Calculated properties

Calculations on a (11-20)-oriented surface of Pb3C2Ge (P3m1, #156) (7.8 Å film) with PET-MAD-S 1.6 (machine-learned potential) yield a surface energy per unit area of 0.7 J m⁻².

Calculations on a (100)-oriented surface of NiCo2Si6 (Immm, #71) (3.8 Å film) with DFT (PBE) yield a surface energy per unit area of 1.5 J m⁻².

With DFT-LDA, we obtain for a (100)-oriented surface of Ni5Pd2 (C2/m, #12) (8.3 Å film) a mean nearest-neighbor separation of 2.401 Å, a geometric slab thickness excluding atomic radii of 7.182 Å and a shortest interatomic contact of 2.314 Å.

With mBJ, we obtain for Cd2MgZn3O6 (P1) a me* of 0.34 mₑ.

Calculations on ordered Ta0.75Nb0.25NO (P1, #1) with DFT (PBEsol) yield an energy relative to the composition-weighted average of TaNO and NbNO in their P21/c forms of 0.188 meV atom⁻¹.

With DFT (PBE), we obtain for the (100) surface of LiNiO2 (C2/m) (4.8 Å film) a mean nearest-neighbor separation of 1.846 Å, a geometric slab thickness excluding atomic radii of 4.333 Å and a shortest interatomic contact of 1.816 Å.

With DFT (r2SCAN), we obtain for zircon ThGeO4 a mass density of 7.090 g/cm³, a mean nearest-neighbor separation of 1.857 Å, a lattice parameter a of 7.259 Å, a cell length c of 6.555 Å and a Ge–neighbour distance averaged over the 4 closest atoms of 1.757 Å. Experiment gives it a density of 7.08 g/cm³ (zircon (β), directly measured density) and a = 7.238, c = 6.52 Å (zircon).

With PBE+D3(BJ), we obtain for a neutral Se vacancy defect (VSe) (site 1 of 6) in ordered Hf0.25Zr0.75S0.5Se1.5 (Pm, #6) (24-atom cell, from the pure elements) (remark: doubtful) a formation energy E_f of 3.5 eV.

Calculations on the (0001) surface of Mn3Sn (P63/mmc) (4.3 Å film) with DFT (r2SCAN) (remark: doubtful: it includes the strain energy of another functional's geometry) yield a surface energy per unit area of 0.7 J m⁻².

Calculations on Na4SeS5 (Cm) with DFT-LDA yield a me* of 0.48 mₑ.

Calculations on Ge2STe (Cm) with hybrid DFT (HSE06) yield a theoretical maximum bandgap in the neighbourhood of the Fermi energy of 1.077 eV and a theoretical ε(lowest unoccupied) − ε(highest occupied) of 1.077 eV.

With DFT-LDA, we obtain for ordered Hf0.5Zr0.5STe (Pm, #6) an electronic density of states near the Fermi level (within about 0.4 eV) of 0.197 states/eV per atom.

With DFT-LDA, we obtain for a (10-11)-oriented surface of Te-I (9.5 Å film) a surface energy per unit area of 0.3 J m⁻².

With DFT (PBE), we obtain for In2AlYN4 (Cmmm, #65) an In–neighbour distance averaged over the 6 closest atoms of 2.314 Å.

Calculations on Mo3Sb7 (Im-3m, #229) with DFT (PBEsol) yield a lattice parameter a of 9.542 Å. Experimentally, it has a = 9.591 Å (Ir3Ge7 type).

Calculations on Al3GaIn2N6 (P31m, #157) with GW (G₀W₀@PBE) yield a theoretical electronic band gap of 2.3 eV.

Calculations on a free-standing 2D crystal of Sn2HfS4Se2 with DFT (PBE) yield a lattice parameter a of 3.731 Å, a unit-cell edge length b of 19.54 Å and a thickness d from the bottommost to the topmost atom of 3.199 Å.

With DFT-LDA, we obtain for a (001)-oriented surface of Al (22.1 Å film) a surface energy per unit area of 1.2 J m⁻². As measured, Al (fcc, Fm-3m) has a mean surface energy of 1.169 J/m² (polycrystal, ultrasonic measurement).

With HSE06@PBE, we obtain for a free-standing 2D crystal of SnPbO2 (P4mm, #99) (3 layers) a theoretical electronic band gap of 0.9 eV.

With DFT (PBEsol), we obtain for ZnLiN (F-43m, #216) a cell volume per atom of 10 Å³ per atom. Experimentally, it has a volume of 9.67 Å³/atom (diffraction).

With r²SCAN+D4, we obtain for a (11-20)-oriented surface of ordered In0.5Ga0.5As (P3m1, #156) (8.4 Å film) (remark: doubtful: it includes the strain energy of another functional's geometry) a surface energy per unit area of 0.6 J m⁻².

With DFT (PBEsol), we obtain for a neutral Ge vacancy (site 2 of 2) in Ge3SiO8 (C2/m) (36-atom cell) an average outward breathing displacement of the defect's nearest neighbours of 0.095 Å and a maximum host-atom displacement of 0.152 Å.

With DFT (r2SCAN), we obtain for a Zr dopant on a Sc site (ZrSc) in CuScSTe (Pmm2, #25) (1 in 8) (remark: doubtful: the moment doesn't fit the electron count, so bands are partly filled on this k-mesh) a theoretical ε(lowest unoccupied) − ε(highest occupied) of 0.000 eV.

With PET-OMat-S (machine-learned potential), we obtain for a (110)-oriented surface of rock-salt KH (4.0 Å film) a surface energy per unit area of 0.2 J m⁻².